Computed values

When YTl2KBr6 (R3) is calculated with r2SCAN shifted to the HSE06 gap with spin–orbit coupling, the long-wavelength limit of the optical refractive index n_∞ is 1.90, the high-frequency relative permittivity is 3.61, the index of refraction n for 589 nm light is 1.96, the optical anisotropy Δn in the long-wavelength limit is 0.044, the birefringence value (Δn) at λ = 589 nm is 0.052 and the Abbe value is 20. We ran r2SCAN+U shifted to the HSE06 gap on CoO (R-3m) and found that its long-wavelength limit of the optical refractive index n_∞ is 2.15, its high-frequency relative permittivity is 4.63, its index of refraction n for 589 nm light is 2.21, its Abbe value is 27, its energy at which direct absorption first reaches 1 per micrometre is 4.25 eV and its computed absorption edge offset above E_g is 0.77 eV. Experiment gives CoO (B1, Fm-3m) a refractive index of 2.33 (at 589 nm). Experiment gives CoO (rocksalt, paramagnetic, Fm-3m) an electronic permittivity of 5 (single crystal, 300 K, infrared reflectivity fit up to 2000 cm-1). We ran r2SCAN shifted to the HSE06 gap on Cu4IBr2Cl (I-42m) and found that its long-wavelength limit of the optical refractive index n_∞ is 2.14, its high-frequency relative permittivity is 4.57, its index of refraction n for 589 nm light is 2.26, its optical anisotropy Δn in the long-wavelength limit is 0.006, its birefringence value (Δn) at λ = 589 nm is 0.010 and its energy at which direct absorption first reaches 1 per micrometre is 2.38 eV. We ran r2SCAN shifted to the HSE06 gap on Na4LiPu3O12 (Im-3m) and found that its long-wavelength limit of the optical refractive index n_∞ is 2.12, its high-frequency relative permittivity is 4.51, its index of refraction n for 589 nm light is 2.29, its energy at which direct absorption first reaches 1 per micrometre is 2.63 eV, its computed absorption edge offset above E_g is 0.36 eV and its energy at which direct absorption first reaches 10 per micrometre is 2.95 eV. When Ba6P3Cl2 (C2/m) is calculated with r2SCAN+rVV10 shifted to the HSE06 gap, the long-wavelength limit of the optical refractive index n_∞ is 2.56, the high-frequency relative permittivity is 6.53, the index of refraction n for 589 nm light is 2.81, the optical anisotropy Δn in the long-wavelength limit is 0.117, the birefringence value (Δn) at λ = 589 nm is 0.187 and the energy at which direct absorption first reaches 1 per micrometre is 0.94 eV. When LaGdV2O8 (I-4m2) is calculated with r2SCAN shifted to the HSE06 gap, the long-wavelength limit of the optical refractive index n_∞ is 2.03, the high-frequency relative permittivity is 4.10, the index of refraction n for 589 nm light is 2.08, the optical anisotropy Δn in the long-wavelength limit is 0.161, the birefringence value (Δn) at λ = 589 nm is 0.175 and the Abbe value is 28. We ran r2SCAN+U shifted to the HSE06 gap on Mn2SnF6 (C2/m) and found that its long-wavelength limit of the optical refractive index n_∞ is 1.62, its high-frequency relative permittivity is 2.64, its index of refraction n for 589 nm light is 1.65, its optical anisotropy Δn in the long-wavelength limit is 0.015, its birefringence value (Δn) at λ = 589 nm is 0.016 and its Abbe value is 28. When HgOsCl6 (C2/c) is calculated with r2SCAN+rVV10 shifted to the HSE06 gap, the long-wavelength limit of the optical refractive index n_∞ is 2.19, the high-frequency relative permittivity is 4.78, the index of refraction n for 589 nm light is 2.37, the optical anisotropy Δn in the long-wavelength limit is 0.273, the birefringence value (Δn) at λ = 589 nm is 0.433 and the energy at which direct absorption first reaches 1 per micrometre is 1.89 eV. When InSb3S6 (P21/m) is calculated with r2SCAN+rVV10 shifted to the HSE06 gap, the long-wavelength limit of the optical refractive index n_∞ is 2.86, the high-frequency relative permittivity is 8.20, the index of refraction n for 589 nm light is 3.32, the optical anisotropy Δn in the long-wavelength limit is 0.306, the birefringence value (Δn) at λ = 589 nm is 0.600 and the energy at which direct absorption first reaches 1 per micrometre is 2.03 eV. We ran r2SCAN+rVV10 shifted to the HSE06 gap on C5H6Cl2HgI2N2 (P-1) and found that its long-wavelength limit of the optical refractive index n_∞ is 1.90, its high-frequency relative permittivity is 3.60, its index of refraction n for 589 nm light is 1.96, its optical anisotropy Δn in the long-wavelength limit is 0.237, its birefringence value (Δn) at λ = 589 nm is 0.265 and its Abbe value is 20. When CuGdSrTe2S (Cmcm) is calculated with r2SCAN+rVV10 shifted to the HSE06 gap, the long-wavelength limit of the optical refractive index n_∞ is 2.82, the high-frequency relative permittivity is 7.98, the index of refraction n for 589 nm light is 3.12, the optical anisotropy Δn in the long-wavelength limit is 0.088, the birefringence value (Δn) at λ = 589 nm is 0.333 and the energy at which direct absorption first reaches 1 per micrometre is 1.72 eV. We ran r2SCAN shifted to the HSE06 gap on ScAgLi2F6 (R3) and found that its long-wavelength limit of the optical refractive index n_∞ is 1.53, its high-frequency relative permittivity is 2.33, its index of refraction n for 589 nm light is 1.54, its optical anisotropy Δn in the long-wavelength limit is 0.006, its birefringence value (Δn) at λ = 589 nm is 0.007 and its Abbe value is 69. When Sc4MnMgS8 (R3m) is calculated with r2SCAN shifted to the HSE06 gap, the long-wavelength limit of the optical refractive index n_∞ is 2.40, the high-frequency relative permittivity is 5.74, the index of refraction n for 589 nm light is 2.56, the optical anisotropy Δn in the long-wavelength limit is 0.047, the birefringence value (Δn) at λ = 589 nm is 0.067 and the energy at which direct absorption first reaches 1 per micrometre is 2.60 eV. When Na3LiZnTeO6 (C2) is calculated with r2SCAN shifted to the HSE06 gap, the long-wavelength limit of the optical refractive index n_∞ is 1.75, the high-frequency relative permittivity is 3.06, the index of refraction n for 589 nm light is 1.77, the optical anisotropy Δn in the long-wavelength limit is 0.045, the birefringence value (Δn) at λ = 589 nm is 0.049 and the Abbe value is 45. We ran r2SCAN+rVV10 shifted to the HSE06 gap on CuSH (P21) and found that its long-wavelength limit of the optical refractive index n_∞ is 2.33, its high-frequency relative permittivity is 5.44, its index of refraction n for 589 nm light is 2.46, its optical anisotropy Δn in the long-wavelength limit is 0.252, its birefringence value (Δn) at λ = 589 nm is 0.324 and its Abbe value is 13. When indium sesquiselenide (I41md) is calculated with r2SCAN+rVV10 shifted to the HSE06 gap, the long-wavelength limit of the optical refractive index n_∞ is 2.36, the high-frequency relative permittivity is 5.57, the index of refraction n for 589 nm light is 2.56, the optical anisotropy Δn in the long-wavelength limit is 0.023, the birefringence value (Δn) at λ = 589 nm is 0.027 and the energy at which direct absorption first reaches 1 per micrometre is 2.31 eV. Measurements on In2Se3 (phase not stated) find an electronic permittivity of 9.53.